First-principles data

## Mn2AlB2 MAB phase (Cmmm)
PBEsol+DMFT results
largest lasting moment of a d shell in the paramagnet: 0.450 μB
largest instantaneous moment of a d shell: 1.855 μB

## SrRhPdP2(100) (I-4m2), 8.3 Å thick
OFR2 results
work function: 3.61 eV

## FeSi2 (P4/mmm)
AM05 results
density of states within about 0.4 eV of the Fermi level: 0.401 states/eV per atom

## Al7P6As (R3m), neutral Al-site vacancy (site 6 of 7), 56-atom simulation cell, with respect to the elemental phases
HSE06 results
remark: doubtful: it includes the strain energy of another functional's geometry
defect formation energy: 5.73 eV

## WSSe (Pnnm), neutral Se antisite on the W site, cell size N_atoms = 24
rev-vdW-DF2 results
calculated widest gap near the Fermi level: 0.360 eV
calculated gap between filled and empty levels: 0.048 eV
measured: WSSe (P3m1): optical gap 1.89 eV (film, 1 layer, 4 K, reflectance contrast and photoluminescence)

## Sc2V2GeSi (P4mm)
r2SCAN results
lattice constant a: 3.737 Å
lattice constant c: 7.214 Å

## 3R-YCuO2, As-for-O substitution, site fraction 1/14
r2SCAN results
lattice constant a: 3.551 Å
lattice constant c: 17.39 Å
mean distance from the doped site to its nearest neighbour: 2.084 Å
change in volume per atom: 3.334 %

## Zn3In2Se6 (R3)
WC results
energy of formation: -0.56 eV/atom

## Ni2CuIn2 (P3m1)
BLYP results
remark: doubtful: it includes the strain energy of another functional's geometry
energy of formation: 0.01 eV/atom

## PbBiO2Cl(110) (Cmcm), 10.2 Å thick
r2SCAN results
surface energy: 0.43 J/m2

## La2CoIn (Cmcm)
PBEsol results
energy of formation: -0.29 eV/atom

## CaMg6Zn6 (P6/mmm), neutral Mg-site vacancy (12-fold site), cell size N_atoms = 39
r2SCAN results
mean outward shift of the defect site's first shell of neighbours: -0.075 Å
largest shift of a host atom: 0.329 Å

## Cs2K2ZnSb2 (R-3m), neutral Zn-site vacancy, 28-atom simulation cell, with respect to the elemental phases
PET-OMat-S (machine-learned potential) results
defect formation energy: 1.20 eV

## Gd2OS2(010) (P21/c), 10.4 Å thick
PBEsol results
mean distance to the nearest neighbour: 2.399 Å
distance between the film's outermost nuclei: 9.813 Å
shortest distance between two atoms: 2.144 Å

## Pd2AuBi (Fm-3m)
vdW-DF3-opt1 results
density of states within about 0.4 eV of the Fermi level: 0.376 states/eV per atom

## InAl3P2As2 (P3m1)
HSE06 results
calculated widest gap near the Fermi level: 2.304 eV
calculated gap between filled and empty levels: 2.304 eV

## rutile-type IrO2, Co-for-Ir substitution, 6.25% Co substitution
TM results
density of states within about 0.4 eV of the Fermi level: 0.478 states/eV per atom

## HfZrCS (P63mc), Br-for-S substitution, site fraction 1/8
PBEsol results
density of states within about 0.4 eV of the Fermi level: 0.247 states/eV per atom

## Hf2Sn2S5Se3 (P3m1), Cl-for-S substitution (site 4 of 5), site fraction 1/15
rVV10 results
calculated gap between filled and empty levels: 0.000 eV

## ScTiAl6 (P4/mmm), neutral Al-site vacancy (next to 8 Al, 2 Sc and 2 Ti), 32-atom simulation cell, with respect to the elemental phases
TM results
remark: doubtful: it includes the strain energy of another functional's geometry
defect formation energy: 1.54 eV

## antifluorite Li2O
DD-RSH-CAM results
calculated widest gap near the Fermi level: 9.121 eV
calculated gap between filled and empty levels: 9.121 eV
measured: band gap 8.0 eV

## La6GeTe5(010) (C2/m), 20.2 Å thick
vdW-DF results
remark: doubtful: it includes the strain energy of another functional's geometry
surface energy: 0.67 J/m2

## Ca2CdBi2(010) (Cmc21), 17.5 Å thick
PBEsol results
electron affinity: 2.93 eV

## Ta2SnO6(110) (C2/m), 10.6 Å thick
r2SCAN results
electron affinity: 4.32 eV

## Sc2In2GaN5 (C2/m)
SevenNet-l3i5 (machine-learned potential) results
lowest optical phonon at the zone centre (negative if imaginary): 63.17 cm⁻¹

## Er(10-10) (P63/mmc), 6.1 Å thick
r2SCAN results
spin polarisation near the Fermi level: -71.55 %
largest spin moment on one atom: 3.039 μB

## PtPdAgB(11-20) (R3m), 6.1 Å thick
PBEsol results
remark: doubtful
density of states within about 0.2 eV of the Fermi level: 0.286 states/eV per atom

## CsCaI3 (R-3c), Se substituting for I, 1 in 18
HSE06 results
remark: doubtful: the cells may differ in a second way, such as a distortion that only some of them made, so their differences needn't come from the stated change
lattice constant a: 8.731 Å
lattice constant c: 21.22 Å
change in volume per atom: -1.086 %

## Zr5C2N3(110) (I4/mmm), 4.6 Å thick
PBEsol results
density of states within about 0.2 eV of the Fermi level: 0.411 states/eV per atom

## WPtCu(100) (P4/nmm), 4.1 Å thick
vdW-DF results
density of states within about 0.2 eV of the Fermi level: 0.784 states/eV per atom

## Ca3Mg4 (P63/m)
PBEsol results
density of states within about 0.4 eV of the Fermi level: 0.815 states/eV per atom
shear modulus (Hill average): 5.01 GPa
Young's modulus (Hill average): 14.11 GPa
elastic constant C11: 27.70 GPa
elastic constant C12: 25.67 GPa
elastic constant C13: 18.61 GPa

## Li3NdBi2 (P-3m1)
HSE06 results
density of states within about 0.2 eV of the Fermi level: 0.625 states/eV per atom
spin polarisation near the Fermi level: 72.54 %
largest spin moment on one atom: 3.483 μB